Computed values

When the (211) surface of LaCrB4 (Pbam) is calculated with r²SCAN, the work function is 3.33 eV. We ran r²SCAN on Lu2SiO4(O2) (C2/c) and found that its volume is 12.1 Å³ per atom. When CoNiAlSi2 (P3m1) is calculated with r²SCAN, the bulk modulus is 183 GPa. We ran r2SCAN+rVV10 on CsAg7Cd8 (P-31m, No. 162) and found that its formation energy is -0.04 eV per atom. We ran r²SCAN on BaMn6Fe2Ga2As2 (I4/mmm, No. 139) and found that its bulk modulus is 72 GPa. When Ag2Mg3Te4 (P-43m, No. 215) is calculated with r2SCAN+rVV10, the density is 4.81 g/cm³, the energy above competing phases is 55 meV/atom and the cohesive energy is 3.07 eV/atom. We ran r²SCAN on CsCl-type TiCo (nonmagnetic calculation) and found that its shear modulus is 27.4 GPa and its Young's modulus is 78.6 GPa. Experiment gives TiCo (Pm-3m) a shear modulus of 54 GPa and a Young's modulus of 143 GPa. We ran r²SCAN on Pd17Se2 (Amm2, No. 38) (remark: with most of the surface rearranged) and found that its mean surface energy of the equilibrium shape is 0.76 J/m², its share of the equilibrium shape on its main form of face is 56 %, its flatness of the equilibrium shape is 3.12, its elongation of the equilibrium shape is 1.03, its sphericity of the equilibrium shape is 0.75 and its formation energy of a 5 nm particle is 0.067 eV per atom. We ran r²SCAN on WNiPt (Pmmn, No. 59) and found that its computed band gap is 0.00 eV. We ran r²SCAN on NaMgTaIr (P4/nmm, No. 129) and found that its computed band gap is 0.00 eV. We ran r²SCAN on Ti12Ni36C (P4mm, No. 99) (nonmagnetic calculation) and found that its volume is 11.3 Å³ per atom. When a (01-13)-oriented Zr2PO2 surface (P-3m1, No. 164) is calculated with r²SCAN, the surface energy is 0.90 J/m². When CsZr4N5 (R-3m, No. 166) is calculated with r2SCAN+rVV10, the density is 6.72 g/cm³, the energy above competing phases is 19 meV/atom, the cohesive energy is 6.57 eV/atom and the states at Fermi level is 0.04 per eV per atom. We ran r²SCAN on Hf5Ge2Si3O20 (I41/amd) and found that its magnetic moment is 0.00 μB per atom. We ran r²SCAN on half-Heusler NbIrSn (nonmagnetic calculation) and found that its formation energy is -0.65 eV per atom. When a (110)-oriented Ni2In2O7 surface (Fd-3m, No. 227) (nonmagnetic calculation) is calculated with r²SCAN, the ionization energy is 6.58 eV. When Hf7Sn2N6 (P-6m2) is calculated with r²SCAN, the mean surface energy of the equilibrium shape is 0.77 J/m², the share of the equilibrium shape on its main form of face is 69 %, the flatness of the equilibrium shape is 4, the elongation of the equilibrium shape is 1, the sphericity of the equilibrium shape is 0.65 and the formation energy of a 5 nm particle is -1.398 eV per atom. When Ta5Mo10ZnGe5C12 (P31m, No. 157) is calculated with r²SCAN, the formation energy is -0.22 eV per atom. When Bi2MgO5 (Pbca, No. 61) is calculated with HSE, the computed band gap is 1.66 eV. We ran HSE on AlRhTe4 (P2/m, No. 10) and found that its computed band gap is 0.00 eV. We ran HSE on Cs12Br13 (P2/m) and found that its computed band gap is 3.14 eV. We ran r2SCAN+rVV10 on TiSnO4 (P2/c, No. 13) and found that its density is 5.83 g/cm³, its energy above competing phases is 15 meV/atom and its cohesive energy is 5.95 eV/atom. When Ba2GaTaO6 (P63mc, No. 186) is calculated with r²SCAN, the formation energy is -3.00 eV per atom. When NaSc7Hf2N10 (R3m, No. 160) is calculated with LDA, the formation energy is -2.09 eV per atom. When HfTi2N3 (P63/mmc, No. 194) is calculated with r²SCAN, the bulk modulus is 287 GPa. When olivine magnesium manganese orthosilicate is calculated with r2SCAN+U, the overpotential of oxygen evolution is 0.65 V, the free energy of the step from OH to O is 1.88 eV, the free energy of adsorbed OH is 0.43 eV and the distance from 1.6 eV of the free energy of the step from OH to O is 0.28 eV. We ran r²SCAN on LiCa2YSeS3 (Pnma, No. 62) and found that its formation energy is -2.24 eV per atom. When CaDyScO4 (Pnma) is calculated with r²SCAN, the density is 5.91 g/cm³. When a (0001)-oriented cadmium hydroxide fluoride surface (P-3m1, No. 164) is calculated with r2SCAN+rVV10, the semilocal ionisation energy is 8.30 eV and the semilocal electron affinity is 5.57 eV. We ran r2SCAN+rVV10 on Ba5BiO7 (C2/m, No. 12) and found that its formation energy is -2.50 eV per atom. We ran r²SCAN on Nb2Mo4C5 (C2/m, No. 12) and found that its density is 8.15 g/cm³, its energy above competing phases is 103 meV/atom, its cohesive energy is 6.91 eV/atom and its states at Fermi level is 0.46 per eV per atom. When cubic lutetium digermanate is calculated with r2SCAN+rVV10, the shear modulus is 133 GPa and the Young's modulus is 335 GPa.